* rock-salt ZrN (Fm-3m): SevenNet-l3i5 (machine-learned potential) bulk modulus K 240 GPa [experimental value: bulk modulus 248 GPa]
* zinc blende SiGe: r²SCAN formation energy from the elements 0.01 eV atom⁻¹
* Cu4ClI3 (Cm), under 0.5 GPa pressure: GFN1-xTB (tight binding) calculated min. direct gap 2.232 eV
* Ca4Fe9O17 (C2): PBE+U maximum site-projected spin moment 4.290 μB
* niobium phosphide (NbP) (I41md), (100) in-plane biaxial strain of -0.75%: mBJ calculated bandgap energy 0.00 eV [experimental value: unstrained NbP (non-centrosymmetric tetragonal, I41md): band gap 0 eV (metallic, no gap)]
* TaTi (Cmmm): GGA-PBE density of electronic states g(E) within roughly 0.2 eV on either side of the Fermi level 1.804 states/eV per atom, average band velocity magnitude at EF 3.487 10⁵ m/s
* Al2PSb (R3m), (0001) in-plane biaxial strain of -1%: GGA-PBEsol mean atomic volume 24.3 Å^3/atom
* ZrHf2C3 (Cmcm), (001) in-plane biaxial strain of -0.8%: LDA density of electronic states g(E) within roughly 0.4 eV on either side of the Fermi level 0.144 states/eV per atom